Calculations on the (0 1 0) B$_2$MnV surface [Amm2] (9.0 Å film) with GGA-PBEsol yield a spin polarisation of the electronic states near the Fermi level of 10.07 %.
Calculations on a sheet of TaMoSe4 [Cm] (1 layer) with GGA-PBEsol yield an electronic density of states near the Fermi level (within about 0.2 eV) of 0.591 states/eV per atom.
With GGA-PBEsol, we obtain for t-HfO$_2$ a volume per atom of 10.9 Å³ per atom. Measurements on HfO2 (P21/c) find a volume of 11.53 Å³/atom (diffraction).
Calculations on a (111)-oriented slab of Co (about 8 Å thick) with GGA-PBEsol yield an a of 2.451 angstrom, a mean nearest-neighbor separation of 2.389 angstrom and a height difference Δz between the highest and lowest atoms of 5.902 angstrom.